optB88-vdW run on Li2PtGa in F-43m, cubic finished: mean atomic volume = 14 A^3/atom; vs measured: volume = 13.97 Å³/atom (diffraction)
MACE-MPA-0 (machine-learned potential) run on MgHg3ZnS5 in R3m, rhombohedral finished: lowest optical phonon frequency at Γ (imaginary shown as negative) = 22.26 1/cm
mTASK run on Ag3AlGa2Se6 in P31m, trigonal finished: computed E_g = 1.3 eV
DFT (LDA) run on ZnHfN2 in P3m1 finished: mean atomic volume = 12 A^3/atom
DFT-HSE06 run on CsKCaBrI3 in Imm2, orthorhombic, on the lattice of CsRbCaBrI3 finished: average nearest-neighbor distance ⟨d_NN⟩ = 3.219 Å, avg. NN distance at the K site (9 neighbors) = 4.050 Å
SevenNet-0 (machine-learned potential) run on Mn2FeAl3 in P4/mmm, tetragonal, +6.75% shear strain between [001] and [110] finished: ΔE vs. the undeformed cell = 18.36 meV/atom, shear stress τ = 7.038 GPa
r2SCAN+D3(BJ) run on CoRh3O8 in R-3m, rhombohedral (remark: doubtful: the cell and its end members may not have kept one structure) finished: enthalpy of mixing ΔH_mix from the R-3m end members CoO2 and RhO2 = 12.46 meV/atom
GW (G₀W₀@HSE06) run on ordered AuBr0.5I0.5 in P-421m, tetragonal, +1% uniaxial strain along [110] finished: computed E_g = 2.6 eV